Simulation summary

According to DFT-LDA, disodium oxide (space group Fm-3m) (+2.4% strain applied along the [111] axis) has a volume per atom of 13.3 A^3/atom. As measured, unstrained Na2O (Fm-3m) has a volume of 14.25 Å³/atom (diffraction).
At the PET-OMat-S (machine-learned potential) level, AuAg2Sn3 (space group Cmmm) shows a formation energy per atom of 0.01 eV per atom.
At the GGA-PBEsol level, hexagonal lanthanum(III) oxide (space group P-3m1) (+2.25% biaxial strain parallel to (0001)) shows a computed band gap of 3.55 eV. As measured, unstrained La2O3 (P-3m1) has a band gap of 5.4 eV (single crystal, optical absorption edge).
According to DFT-LDA, MgZr2TiBi2 (space group Immm) has a computed band gap of 0.00 eV.
At the DFT-LDA level, InAlO3 (space group R3c) shows an incompressibility of 186 GPa.
At the mBJ level, Mg3CdGe2Si2N8 (space group P1) shows a conduction-band effective mass of 0.34 m_0.
According to rev-vdW-DF2, ScGe2SbTe5 (space group P3m1) has a conduction-band effective mass of 0.26 m_0.
At the GGA-PBE level, InGaNAs (space group P3m1) (+2.4% biaxial strain in the (0001) plane) shows a N(E) within ~0.2 eV of E_F of 0.279 states/eV per atom and a Fermi-surface average of v_F of 3.831 10⁵ m/s.